{"formula": "LiCu₃", "sg": "Fmmm, no. 69", "case": "under -0.5% of biaxial strain in the (110) plane", "xc": "DFT-PBE", "lattice constant a [Å]": 5.127, "lattice constant b [Å]": 5.135, "lattice constant c [Å]": 7.309}
{"formula": "Mo2C", "sg": "Pbcn", "xc": "DFT-PBEsol", "lattice constant a [Å]": 4.706, "lattice constant b [Å]": 6.016, "lattice constant c [Å]": 5.179, "experiment": "a = 4.737, b = 6.032, c = 5.202 Å (powder XRD, on the paper's own axes)"}
{"formula": "Na2NbSbO6", "sg": "R3", "xc": "DFT-PBE", "lattice constant a [Å]": 5.410, "lattice constant c [Å]": 15.99}
{"formula": "YScInN₃", "sg": "Imm2, no. 44", "xc": "DFT-r2SCAN", "lattice constant a [Å]": 3.327, "lattice constant b [Å]": 4.728, "lattice constant c [Å]": 9.892}
{"formula": "Au₄Al₅Zn₃", "sg": "P4̄2m, no. 111", "xc": "DFT-PBE", "lattice constant a [Å]": 6.124, "lattice constant c [Å]": 5.994}
{"formula": "argentous fluoride", "sg": "I4/mmm, no. 139", "xc": "DFT-PBEsol", "lattice constant a [Å]": 3.450, "lattice constant c [Å]": 4.881, "density [g/cm³]": 7.252, "mean distance to the nearest neighbour [Å]": 2.440, "mean distance from F to its 6 nearest neighbours [Å]": 2.440, "experiment": "AgF (Fm-3m): density = 7.076 g/cm³ (293 K)"}
{"formula": "PdPtTe₂", "sg": "R3m, no. 160", "xc": "PBE+D3(BJ)", "lattice constant a [Å]": 3.983, "lattice constant c [Å]": 19.40}
{"formula": "β-trisilicon tetranitride", "xc": "DFT-r2SCAN", "lattice constant a [Å]": 7.604, "lattice constant c [Å]": 2.905, "density [g/cm³]": 3.202, "mean distance to the nearest neighbour [Å]": 1.731, "shortest distance between two atoms [Å]": 1.729, "experiment": "a = 7.595, c = 2.902 Å (β, X-ray diffraction), density = 3.1 g/cm³ (β, ceramic, hot-pressed)"}
{"formula": "W₂MoGe₃Si₃", "sg": "Cm, no. 8", "xc": "DFT-PBE", "lattice constant a [Å]": 12.32, "lattice constant b [Å]": 4.648, "lattice constant c [Å]": 4.653, "density [g/cm³]": 9.720, "mean distance to the nearest neighbour [Å]": 2.626, "β of the conventional cell [°]": 101.0}
{"formula": "Nb₄Sn₄S₁₁ClSe₄", "sg": "P3m1, no. 156", "xc": "PBE+D3(BJ)", "lattice constant a [Å]": 7.172, "lattice constant c [Å]": 11.66}
{"formula": "VSnS₄", "sg": "C2/m, no. 12", "xc": "PBE+D3(BJ)", "lattice constant a [Å]": 12.49, "lattice constant b [Å]": 3.449, "lattice constant c [Å]": 6.264, "density [g/cm³]": 4.226, "mean distance to the nearest neighbour [Å]": 2.407, "β of the conventional cell [°]": 119.8}
{"formula": "GaAl₆P₇", "sg": "Cm, no. 8", "xc": "DFT-PBEsol", "lattice constant a [Å]": 6.696, "lattice constant b [Å]": 3.866, "lattice constant c [Å]": 22.20}
{"formula": "SnBi", "sg": "Cmce", "xc": "DFT-PBEsol", "lattice constant a [Å]": 11.08, "lattice constant b [Å]": 6.383, "lattice constant c [Å]": 6.483, "density [g/cm³]": 9.496, "mean distance to the nearest neighbour [Å]": 3.185, "shortest distance between two atoms [Å]": 3.081}
{"formula": "orthorhombic zinc germanium dinitride", "xc": "DFT-PBEsol", "lattice constant a [Å]": 5.444, "lattice constant b [Å]": 6.409, "lattice constant c [Å]": 5.187, "density [g/cm³]": 6.094, "mean distance to the nearest neighbour [Å]": 1.899, "shortest distance between two atoms [Å]": 1.857, "experiment": "a = 5.467, b = 6.446, c = 5.191 Å (powder XRD, on the paper's own axes)"}
{"formula": "Ag₂CuSn", "sg": "P2₁/m, no. 11", "xc": "DFT-PBE", "lattice constant a [Å]": 4.971, "lattice constant b [Å]": 4.635, "lattice constant c [Å]": 6.204, "density [g/cm³]": 9.247, "mean distance to the nearest neighbour [Å]": 2.792, "β of the conventional cell [°]": 90.22}
{"formula": "vacancy-ordered double perovskite Cs2WCl6", "sg": "Fm-3m", "case": "Fe substituting for W, 1 in 4", "xc": "DFT-PBEsol", "lattice constant a [Å]": 10.16, "mean distance from the doped site to its 6 nearest neighbours [Å]": 2.264, "change in volume per atom [%]": 0.892}
{"formula": "Fe2Ni", "sg": "I4/mmm", "xc": "DFT-PBEsol", "lattice constant a [Å]": 2.442, "lattice constant c [Å]": 10.94, "density [g/cm³]": 8.674, "mean distance to the nearest neighbour [Å]": 2.442, "shortest distance between two atoms [Å]": 2.442}
{"formula": "Ta₃Nb₃Ga₄", "sg": "Amm2, no. 38", "xc": "DFT-PBE", "lattice constant a [Å]": 3.515, "lattice constant b [Å]": 9.798, "lattice constant c [Å]": 9.788}
{"formula": "Ga₅AlN₃P₃", "sg": "P3m1, no. 156", "case": "nitrogen-site oxygen (next to 3 Al and 1 Ga), 1 in 9", "xc": "DFT-r2SCAN", "lattice constant a [Å]": 3.542, "lattice constant c [Å]": 17.26, "mean distance from the doped site to its 4 nearest neighbours [Å]": 2.209, "change in volume per atom [%]": 2.221}
{"formula": "cubic cadmium(II) selenide", "sg": "F4̄3m, no. 216", "case": "cadmium-site silver, 1 in 16", "xc": "DFT-PBE", "lattice constant a [Å]": 6.188, "mean distance from the doped site to its 4 nearest neighbours [Å]": 2.640, "change in volume per atom [%]": -0.660}
{"formula": "WSeTe", "sg": "Pnma, no. 62", "xc": "PBE+D3(BJ)", "lattice constant a [Å]": 13.56, "lattice constant b [Å]": 3.387, "lattice constant c [Å]": 5.845, "density [g/cm³]": 9.658, "mean distance to the nearest neighbour [Å]": 2.596, "mean spacing of the layers [Å]": 6.782}
{"formula": "Si₄C₃Ge", "sg": "Amm2, no. 38", "case": "germanium-site phosphorus, 1 in 4", "xc": "DFT-r2SCAN", "lattice constant a [Å]": 3.248, "lattice constant b [Å]": 6.611, "lattice constant c [Å]": 9.307, "mean distance from the doped site to its 4 nearest neighbours [Å]": 2.162, "change in volume per atom [%]": -0.894}
{"formula": "HfTi₃O₈", "sg": "Pm, no. 6", "case": "oxygen-site phosphorus (site 5 of 8), 1 in 16", "xc": "DFT-PBEsol", "lattice constant a [Å]": 5.839, "lattice constant b [Å]": 3.723, "lattice constant c [Å]": 9.448, "mean distance from the doped site to its 3 nearest neighbours [Å]": 2.636, "change in volume per atom [%]": -1.906}
{"formula": "TiPtSe₄", "sg": "P3̄m1, no. 164", "xc": "PBE+D3(BJ)", "lattice constant a [Å]": 3.638, "lattice constant c [Å]": 10.83}